Task: estimate the HISS result for a (010)-oriented CdHg2Se3 surface (space group Cc, #9) (13.0 Å thick film).
Answer: calculated direct gap E_g,dir 1.457 eV

Q: What does DFT-LDA give for the (100) surface of CdZn2SSe2 (space group I-4m2) (6.0 Å film)?
A: The calculated direct gap E_g,dir is 1.750 eV.

Task: estimate the DFT (PBEsol) result for a (100)-oriented Br4HgTl2 surface (space group C2/m, #12) (11.8 Å thick film).
Answer: calculated direct gap E_g,dir 1.978 eV

Task: estimate the HSE06+D3(BJ) result for a 2D sheet of ytterbium oxybromide (space group P4/nmm, #129) (1L) (remark: 4f levels left out).
Answer: calculated direct gap E_g,dir 5.920 eV

Task: estimate the HSEsol+SOC result for AuBiSr (space group P63mc, #186) (remark: doubtful: the k-points may have missed a band edge, or a crossing of bands).
Answer: calculated direct gap E_g,dir 0.418 eV

Q: What does HISS+SOC give for a (11-20)-oriented CdSe4TeZn4 surface (space group R3m, #160) (6.1 Å thick film)?
A: The calculated direct gap E_g,dir is 2.843 eV.

Task: estimate the vdW-DF-cx result for a 2D sheet of Bi2S3Sb2Te3 (space group P2/m, #10) (N = 2 layers).
Answer: calculated direct gap E_g,dir 0.321 eV

Task: estimate the r2SCAN meta-GGA result for ScGaN2 (space group C2/m).
Answer: calculated direct gap E_g,dir 1.828 eV

Q: What does rVV10 give for a 2D sheet of Se3TeZr2 (space group Cc, #9) (N = 2 layers) (remark: doubtful: the gap is so narrow that the bands may be crossed or inverted)?
A: The calculated direct gap E_g,dir is 0.100 eV.

Task: estimate the HSE06 hybrid DFT result for the (101) surface of HgGa2Po4 (space group I-42m) (11.0 Å film).
Answer: calculated direct gap E_g,dir 1.093 eV

Task: estimate the HSE06 hybrid DFT result for a (111)-oriented Ca2H6Ru surface (space group Fm-3m, #225) (8.2 Å thick film).
Answer: calculated direct gap E_g,dir 3.968 eV

Task: estimate the HSE03 result for AgF2Rb (space group R-3m, #166).
Answer: calculated direct gap E_g,dir 5.120 eV

Q: What does HISS give for the (100) surface of BiInSe3 (space group Pnma) (4.9 Å film)?
A: The calculated direct gap E_g,dir is 1.796 eV.

Task: estimate the r2SCAN meta-GGA result for a (10-10)-oriented BiCs2I6In surface (space group R-3, #148) (5.1 Å thick film).
Answer: calculated direct gap E_g,dir 1.223 eV

Task: estimate the r2SCAN meta-GGA result for ZrSe2 (space group Pca21).
Answer: calculated direct gap E_g,dir 1.116 eV
Measurements on ZrSe2 (P-3m1) find a smallest direct gap of 1.61 eV.

Task: estimate the HSE06 hybrid DFT result for a (100)-oriented thallium hexafluoroantimonate surface (space group C2/m, #12) (11.4 Å thick film).
Answer: calculated direct gap E_g,dir 5.442 eV